Computed values

Task: estimate the SevenNet-0 (machine-learned potential) result for Ni2In3 (P-3m1).
Answer: enthalpy of formation -0.2 eV per atom
Experiment gives it a formation enthalpy of -103.6 kJ/mol (298.15 K, experimental value quoted from Schmid).